r2SCAN gives RuSr2Se4 (space group No. 139) a formation energy from the elements of -1.17 eV atom⁻¹.
r2SCAN gives Ca3W2N6 (space group I4/mmm) (+2% biaxial strain in the (001) plane, other dimensions held) a mean nearest-neighbour distance of 2.071 Å, a distance from tungsten to the closest atom in its first coordination shell of 1.805 Å and a longest W bond length in the first coordination shell of 2.022 Å.
PBEsol predicts that Hf2O3 (space group C2/m) has an atomic volume of 12.6 Å3/atom.
TM predicts that VFePdNi (space group P2/m) has a magnetic moment per atom of 0.67 Bohr magnetons per atom.
PBEsol gives Mg3Hg2Se5 (space group I-4m2) (+0.75% biaxial strain in the (001) plane) a computed band gap of 0.58 eV.
HISS predicts that Mn3HgSe3Te (space group No. 156) (remark: not the ground state) has a largest on-site spin moment of 4.658 μB.
MACE-MPA-0 (machine-learned potential) gives GaAl4P4As (space group I-4) a modulus of rigidity (Hill average) of 42.99 GPa, an isotropic Young's modulus in the Voigt–Reuss–Hill (VRH) scheme of 111.5 GPa, a c11 of 138.6 GPa, a c12 of 61.85 GPa, a c13 of 73.52 GPa and a c33 of 129.5 GPa.
r2SCAN gives α-Li3N (-1% biaxial strain in the (0001) plane) a lowest zone-center optical phonon frequency (negative if imaginary) of -66.55 cm^-1, an average ε_∞ of 5.115 and a zero-frequency electronic refractive index (directional average) of 2.262. Experiment gives unstrained Li3N (P6/mmm) a refractive index of 2.12 (at 589 nm).
r2SCAN predicts that Heusler InCo2Fe (space group No. 225) has a c12 of 132.7 GPa, a c44 of 104.6 GPa, a largest on-site spin moment of 3.059 μB, a VRH Poisson's ratio of 0.302, an isotropic aggregate V_P of 5.338 km/s and a S-wave velocity of the polycrystalline material of 2.842 km/s.
WC predicts that SnBa6O8 (space group No. 225) (remark: without LO-TO splitting) has a highest optical phonon frequency at Γ of 448 cm^-1.
HSE06 predicts that Ca4SbBr5 (space group No. 12) (+3% uniaxial strain along [010]) has a longest Br bond length in the first coordination shell of 3.138 Å and a strain averaged over the two transverse directions of -0.820 %.
HSE03 gives MgZn2HgSe4 (space group Aem2) a computed band gap of 1.66 eV.
rVV10 predicts that wurtzite AlAs (space group No. 186) (+1% uniaxial strain along [0001]) has a directionally averaged hole effective mass (harmonic mean) of 0.240 m₀, an E_strain of 0.947 meV/atom and an axial stress under uniaxial loading (tensile positive) of 1.287 GPa.
r2SCAN predicts that TaRu4Ge3 (space group I4/mmm) has a crystallographic density D_x of 11.69 g/cm³, a mean nearest-neighbour distance of 2.637 Å, a cell length a of 4.315 Å, a c of 12.26 Å and a ⟨d⟩ from the Ta site to its 8 NNs of 2.657 Å.
HSE06 gives Ag2GeSSe2 (space group Cmc21) (+2.4% biaxial strain in the (001) plane) a computed direct band gap of 1.483 eV, an E_strain of 6.472 meV/atom and a half-trace of the in-plane stress tensor (compression negative) of 1.595 GPa.
HSE06+D3(BJ) gives C8H6O4 (space group No. 2) (at 2 GPa) (remark: without LO-TO splitting) a highest optical phonon frequency at Γ of 3298 cm^-1.
rVV10 gives NbCr4Al3 (space group P4/mmm) an atomic volume of 14.4 Å3/atom.
PET-OMat-S (machine-learned potential) predicts that Ga2CaTe4 (space group No. 66) has a lowest zone-center optical phonon frequency (negative if imaginary) of 26.56 cm^-1.
r2SCAN predicts that MgZnAsO4F (space group No. 15) (remark: doubtful) has a directionally averaged hole effective mass (harmonic mean) of 2.791 m₀.
PBEsol gives Zn6CuMn (space group No. 123) (+2% biaxial strain in the (001) plane) a magnetic moment per atom of 0.38 Bohr magnetons per atom.
r²SCAN+rVV10 gives HfCe2O6 (space group No. 164) a formation energy from the elements of -3.82 eV atom⁻¹.
PBEsol+SOC predicts that FeRuBa2Se6 (space group No. 225) has a computed band gap of 0.00 eV.
r²SCAN+D3(BJ) gives fcc Kr (space group No. 225) a crystallographic density D_x of 3.004 g/cm³, a mean nearest-neighbour distance of 4.031 Å, a cell length a of 5.701 Å and a ⟨d⟩ from the Kr site to its 12 NNs of 4.031 Å. Measurements on Kr (Fm-3m) find a density of 3.09 g/cm³ (solid, solid, cryogenic) and a = 5.64 Å (fcc).
r2SCAN gives YbPdAs (space group P-62m) (at 6 GPa) (remark: doubtful: two programs disagree under PBEsol) a cell length a of 6.701 Å, a c of 4.129 Å and a mean nearest-neighbour distance of 2.680 Å. Experiment gives YbPdAs (hexagonal ZrNiAl-type, P-62m) at ambient pressure a = 6.963, c = 3.917 Å (4 K, powder neutron diffraction).